Calculated properties

YHfN2 (space group Fd-3m) by r2SCAN -> density ρ 9.54 g/cm³, formation energy ΔEcp relative to the most competing phases -15 meV/atom, total density of states (TDOS) at EF 0.20 per eV per atom
LaNb3O6 (space group P6_322), temperature: 300 by r2SCAN -> c-axis phonon thermal conductivity κph at room temperature (Boltzmann transport equation, r²SCAN meta-GGA) 9.75 W/m·K
Li3BO (space group R-3m) by r2SCAN -> average volume per atom 8.9 Å^3/atom
TaNb5InSb (space group Pmm2) by r2SCAN -> room-temperature resistivity 150.1 μΩ cm
rutile titania by HSE06 -> theoretical min. direct gap 3.44 eV, density ρ 4.29 g/cm³, formation energy ΔEcp relative to the most competing phases 31 meV/atom [expt.: smallest direct gap 3.2 eV (rutile), density 4.24 g/cm³ (rutile, specific gravity)]
TlGdTi2O6(010) surface (space group Pmn2_1) by r2SCAN -> surface energy σ 0.71 J m⁻²
TlCuO (space group I-4m2), temperature: 300, bands: hse06, carriers: holes, doping: 19 by phonons at Γ and the response to a field (r²SCAN+U) -> DC dielectric constant specified in the AMSET settings 13.5, effective polar optical phonon energy 21 meV
MgCuSn (space group F-43m) by r2SCAN -> variation of reflectance R with polarisation at 633 nm 0 points, CIELAB a* − b* 60
low-temperature tetragonal (LTT) Nd2NiO4 by r²SCAN+U -> shear modulus of elasticity 52 GPa, Young's modulus 140 GPa
rhombohedral KNbO3 (space group R3m) by r2SCAN (remark: without LO-TO splitting) -> maximum zone-center phonon frequency (no LO-TO splitting) 590 cm⁻¹ [expt.: highest zone-centre phonon 600 cm⁻¹ (A1(TO) frequency)]
Zr2OsPtSb2 (space group P2_1/m) by r2SCAN -> K0 152 GPa
SbAsSe3 (space group P2_1/c) by HSE06 -> theoretical energy gap 1.71 eV
CoAl3O6 (space group R3), temperature: 300, grain: 20 by r²SCAN+U -> r²SCAN+U Boltzmann transport lattice thermal conductivity κ_lat along [001] at room temperature 37.45 W/m·K
CaAl2Si2-type BaCd2As2 (space group P-3m1) by r²SCAN+rVV10 -> theoretical energy gap 0.74 eV [expt.: band gap 0.73 eV (powder, photoluminescence)]
BaCuO2 (barium cuprate) (space group Cmcm) by r²SCAN+U with independent particles and r²SCAN+U's gap, where absorption reaches 1 per μm -> photon energy at which the absorption coefficient reaches 1 μm⁻¹ 1.88 eV
Hf3Ni3Bi3Sb (space group R3c) by HSE06 -> theoretical energy gap 0.79 eV
LiZr2Rh2CuSn2 (space group R3m), temperature: 600, bands: hse06, carriers: holes, doping: 19 by AMSET without the carriers' screening of phonons (r²SCAN's bands fitted to HSE06's, with spin-orbit coupling) -> AMSET hole drift mobility at T = 600 K 29 cm2/V·s, AMSET hole mobility along the second-best axis at 600 K 30 cm2/V·s, relative contribution of polar optical phonons to hole scattering in the pure crystal at 600 K 93 %, hole POP scattering rate at 600 K (undoped crystal) 72.2 per ps, AMSET carrier mobility at a p-type doping level of 10¹⁹ cm⁻³ and T = 600 K 27 cm2/V·s, AMSET electrical conductivity at 600 K for a hole concentration of 10¹⁹ cm⁻³ 43 S/cm
NaAgIn2Se4(01-18) surface (space group R-3m) by r²SCAN+rVV10 -> surface energy σ 0.42 J m⁻²
Ag2GeTe3 (space group Cc), (11-1) surface by r²SCAN+rVV10 -> surface energy σ 0.40 J m⁻²
RbPrCdSe3 (space group Cmcm) by HSE06 (remark: with a line 87% as strong at 122 cm⁻¹) -> position of the strongest IR peak (HSE06) 115 cm⁻¹
PtSi2 (space group Fm-3m) by G0W0@r²SCAN -> τe at 2 eV (G₀W₀) 10.4 fs, electron IMFP at 2 eV (G0W0) 7.5 nm, electron IMFP at 5 eV (G0W0) 2.8 nm, quasihole lifetime at 2 eV from one-shot GW 14.3 fs, inelastic scattering length of holes at 2 eV in the G0W0 approximation 12.4 nm
CsRbCdSnTe4 (space group Fdd2), temperature: 300 by Boltzmann equation in r²SCAN+rVV10 -> average κ_lat (r2SCAN+vdW, 300 K) 0.27 W/m·K, lattice contribution to the thermal conductivity along the least conducting axis at room temperature, calculated by solving the BTE with the r²SCAN functional 0.20 W/m·K, ratio of largest to smallest principal lattice thermal conductivity at room temperature from the phonon Boltzmann equation at the r²SCAN level 1.93, mean fractional phonon linewidth at room temperature from r²SCAN Boltzmann transport calculations 5.97 %, ratio of coherence conductivity κc to total lattice thermal conductivity κL at room temperature (BTE with the r2SCAN functional) 35.88 %
TlInSe2 (space group I4/mcm) by phonons at Γ and the response to a field (r²SCAN+rVV10) -> DC dielectric constant specified in the AMSET settings 29.1, effective polar optical phonon energy 12 meV
Ti3TaFe8AlSi3 (space group Pm-3m) by r2SCAN -> ΔHf -0.43 eV per atom
ScTiPd6(110) surface (space group Fm-3m) by r2SCAN -> surface energy σ 1.93 J m⁻²
CaFe2Co2(001) surface (space group I4/mmm) by r2SCAN -> electron work function 2.61 eV
AgO (silver monoxide) (space group P4_2/m), (121) surface plane by r2SCAN -> surface energy σ 0.61 J m⁻²
Ga4GeS4 (space group Pa-3), (111) surface by r2SCAN -> surface energy σ 0.64 J m⁻²
Sr2Hf2(O2)F10 (space group C2/m) by HSE06 -> theoretical min. direct gap 5.90 eV
WMo2O6 (space group P-31m) by r²SCAN+U -> density ρ 7.72 g/cm³, formation energy ΔEcp relative to the most competing phases 28 meV/atom
Nb4VO5 (space group R-3m), gap: HSE06, wavelength: 365, period: 100, width: 30, height: 150 by Meep, on r²SCAN+U -> ER of the wire-grid polarizer (WGP) at 365 nm 21.6 dB, wire-grid polarizer transmittance at 365 nm 64 %
BaIn2Te4(011) surface (space group Cccm) by r²SCAN+rVV10 -> surface energy σ 0.31 J m⁻²